Benchmark for AgGaTe2 (I-42d)

Bulk modulus
- expt.: 41.2 GPa (by x-ray diffraction under pressure, on a powder)
- expt.: 41.21 GPa (powder)
- calculated, PET-OMat-S (machine-learned potential): 39.91 GPa
- calculated, PET-MAD-S 1.6 (machine-learned potential): 45.33 GPa
- calculated, GGA-PBE: 43.3 GPa
- calculated, AFQMC on the volume (with the RPA's size correction): 49 GPa
- calculated, HSE: 44.6 GPa
- calculated, DFT-LDA: 54.66 GPa
- calculated, PBE+D3: 46.4 GPa
- calculated, r²SCAN: 46.26 GPa
- calculated, the RPA on the bulk modulus (on r²SCAN's orbitals): 49 GPa
- calculated, MACE-MPA-0 (machine-learned potential): 37 GPa
- calculated, HSE06+D3: 53 GPa
- calculated, WC: 51.98 GPa
- calculated, SevenNet-l3i5 (machine-learned potential): 38.18 GPa
- calculated, GGA-PBEsol: 49.16 GPa

Melting point
- expt.: 717 °C, or 990 K
- expt.: 950 K (chalcopyrite)
- expt.: 993 K
- expt.: 714 °C, or 987 K
- calculated, r²SCAN: 927 K
- calculated, GGA-PBEsol: 788.5 K